Computed values

Ga2Al4AsSb5 [P3m1, #156] | r²SCAN | conduction-band effective mass 0.09 m_e
C3H5N3O8 [Cmc2_1, #36] | rVV10 | volume per atom 10.0 Å^3/atom; vs experiment: volume 10.48 Å³/atom (293 K, diffraction)
ReV2S2Se4 [P3m1, #156] | r²SCAN+rVV10 | DOS within ~0.2 eV of EF 0.333 states/eV per atom | spin polarization around the Fermi energy -21.45 % | maximum local spin moment 1.075 μB
carbonyl sulfide [R3m, #160] | HSE06+D3 | calculated Eg 6.18 eV
VAg8 [I4/mmm], spins alternating (001) planes | PBEsol | volume per atom 16.6 Å^3/atom
MnAl2PbO6 [R3, #146] | GAM (remark: not the ground state) | calculated Eg 0.22 eV
Ni5Cu3 [Cmmm, #65] | PBEsol (remark: without LO-TO splitting) | ω_max(Γ) 295 1/cm
B3NP2 [P3m1, #156] | PET-OMat-S (machine-learned potential) | GH 145.5 GPa | Hill-averaged Young's modulus 346.4 GPa | elastic modulus C11 348.4 GPa | elastic modulus C12 110.7 GPa | elastic modulus C13 68.25 GPa | elastic modulus C33 497.6 GPa
CsNa2SbSe4 [I-42m, #121], +0.8% strain applied along the [100] axis | rSCAN | calculated lowest direct bandgap 2.048 eV
Mn2RhSe4 [C2/m, #12], spin-parallel state | N12 (remark: doubtful: it relaxed to a cell whose proportions differ from the given one's by over 8%) | volume per atom 16.1 Å^3/atom
RbLiHfF6 [P312], on the lattice of RbLiTiF6 | HSE06 | calculated lowest direct bandgap 9.698 eV
RuI3 [P63/mcm] | PBEsol+SOC | calculated Eg 0.00 eV
Zr5Zn [P4/mmm, #123] | PBEsol | cell parameter a 3.150 Å | cell length c 12.63 Å | ρ_calc 6.913 g/cc | mean NN distance 3.021 Å
Hf3PtSe8 [P1], -3% biaxial strain in the (001) plane, other dimensions held | M06-SX | calculated Eg 1.02 eV
CuNbO3 [P2_1/c, #14] | r²SCAN (remark: doubtful: two programs disagree under PBEsol) | extinction coefficient k at 589 nm 1.386
FeCo2PtN [P4/mmm, #123], +2% (001) biaxial strain | PBEsol | cell parameter a 3.813 Å | cell length c 3.766 Å | ρ_calc 11.61 g/cc | mean NN distance 2.052 Å | minimum first-shell coordination distance d_min of Fe 1.883 Å | longest center-to-vertex distance in the Fe coordination polyhedron 1.883 Å
C10H4N2S2 [P21/c], +2% biaxial strain in the (010) plane | r²SCAN+rVV10 | harmonic mean of the directional hole effective masses 2.542 m_e
Ru2B3 [P6_3/mmc, #194] | PBEsol+DMFT | max. long-lived d moment (PM state) 0.040 μB | largest instantaneous d-shell magnetic moment 1.512 μB | quasiparticle mass renormalisation 1.115
InGa2AlAs4 [Pm, #6], +0.75% strain applied along the [100] axis | r²SCAN | cell parameter a 7.125 Å | unit cell dimension b 4.080 Å | cell length c 7.089 Å | ρ_calc 4.973 g/cc | mean NN distance 2.478 Å | minimum first-shell coordination distance d_min of Ga 2.438 Å
Nb2C [P-3m1], +2.25% biaxial strain in the (10-10) plane | HSE06 | calculated Eg 0.00 eV; vs experiment: unstrained NbC0.5 (alloy, orthorhombic): band gap 0 eV (a metal, no gap)
TiWRuCo3 [R3m, #160] | mBEEF (remark: doubtful: it includes the strain energy of another functional's geometry) | formation energy from the elements -0.06 eV/atom
cobalt monogermanide [F-43m, #216] | r²SCAN+rVV10 | formation energy from the elements 0.69 eV/atom
Pb3Mg3Se2Te4 [Cm, #8] | SCAN+rVV10 (remark: doubtful: it includes the strain energy of another functional's geometry) | formation energy from the elements -0.63 eV/atom
Hf2RuAl3 [P63/mmc] | HSE06 | formation energy from the elements -0.68 eV/atom